Simulation summary

tetragonal Ni3Ti5 (P4/mmm) by r²SCAN → crystal density 6.055 g cm⁻³, average nearest-neighbor distance 2.596 Å, unit cell dimension a 2.977 Å, c-axis lattice parameter 12.86 Å, mean Ni-site bond distance (CN = 8) 2.604 Å
monoclinic As8CaGa4Sr5 (C2) by PET-MAD-S 1.6 (machine-learned potential) → bulk modulus B 47 GPa
monoclinic H4Li4O3S (Pm) by MACE-MPA-0 (machine-learned potential) → average volume per atom 9.9 Å³/atom
tetragonal Se2Si (I-42d), external pressure of 1.5 GPa by r²SCAN → average volume per atom 25.0 Å³/atom [experimental value: Se2Si (Ibam) at ambient pressure: volume = 28.28 Å³/atom (diffraction)]
cubic MgPt2Y (Fm-3m) by GGA-PBEsol → minimum optical phonon frequency ω_min at the Γ point (imaginary modes negative) 70.68 cm-1
rhombohedral F6ScTl (R-3), +3.6% [0001] uniaxial strain by GGA-PBEsol (remark: doubtful: two programs disagree under PBEsol) → average volume per atom 16.1 Å³/atom
monoclinic AgBaBiSe3 (P21/m) by GGA-PBEsol → Hill shear modulus 21.29 GPa, Hill-averaged Young's modulus 54.33 GPa, νH 0.276, longitudinal wave velocity of the polycrystalline aggregate 3.175 km s⁻¹, polycrystalline transverse sound velocity 1.767 km s⁻¹
FeAsTe (P21/c), -3% uniaxial strain along [010] by HISS → calculated direct gap Eg,dir 1.807 eV, E(ε) − E(0) 13.31 meV atom⁻¹, longitudinal stress in uniaxial tension (+) or compression (−) -8.347 GPa
hexagonal Pt2Te (P63/mmc), +3% [1-100] uniaxial strain by r²SCAN → mean density of states in a window of roughly ±0.2 eV centred on EF 0.477 states/eV per atom, E(ε) − E(0) 5.433 meV atom⁻¹, longitudinal stress in uniaxial tension (+) or compression (−) 3.019 GPa
cubic CoMnNiZn (F-43m) by PET-OMat-S (machine-learned potential) → heat of formation -0.12 eV/atom
trigonal Cd5HgS4Te2 (P3m1) by GGA-PBEsol (remark: without LO-TO splitting) → highest Γ-point phonon frequency 287 cm-1
L12 MnNi3 (Pm-3m), +2% [001] uniaxial strain by PET-OMat-S (machine-learned potential) → minimum optical phonon frequency ω_min at the Γ point (imaginary modes negative) 203.4 cm-1
L12 Pt3V, -3% [001] uniaxial strain by GAM (remark: without LO-TO splitting) → highest Γ-point phonon frequency 216 cm-1
Ti2V2Ru (R-3m) by HSE → heat of formation -0.25 eV/atom
orthorhombic O5Ta2 (Pmmn) by HSE → calculated band-gap energy 3.79 eV [experimental value: O5Ta2 (phase not stated): band gap = 4.0 eV]
tetragonal KORb (P42/mmc) by WC (remark: doubtful: it includes the strain energy of another functional's geometry) → heat of formation -1.00 eV/atom
TiAl3 (Pm-3m), on the lattice of TiRu3 by GGA-PBEsol → mean density of states in a window of roughly ±0.2 eV centred on EF 0.531 states/eV per atom, average electron speed at the Fermi level 5.519 10⁵ m/s
tetragonal Br8HfTh (I-4m2), in the unit cell of HfThCl8 by HSE → average nearest-neighbor distance 2.654 Å, mean radius of the first coordination shell around the bromine site 2.875 Å
cubic AlCa2O6V (Fm-3m) by GGA-PBEsol (remark: doubtful) → average ε∞ 6.529, directionally averaged long-wavelength refractive index 2.555
tetragonal Cd2GeP4Si (I-4), in the unit cell of Cd2GeSiAs4 by HSE → calculated band-gap energy 1.35 eV
tetragonal AlGaNi2 (P4/mmm) by HSE → mean density of states in a window of roughly ±0.2 eV centred on EF 0.295 states/eV per atom, average electron speed at the Fermi level 9.689 10⁵ m/s
triclinic AuInSe2 (P1) by DD-r²SCANH → calculated band-gap energy 2.37 eV
rhombohedral AsIn5N2P2 (R3m) by PET-OMat-S (machine-learned potential) → heat of formation 0.05 eV/atom
tetragonal MgO6Ta2 (P42/mnm), +1.6% [110] uniaxial strain by MACE-MPA-0+D3(BJ) (machine-learned potential) → minimum optical phonon frequency ω_min at the Γ point (imaginary modes negative) 11.96 cm-1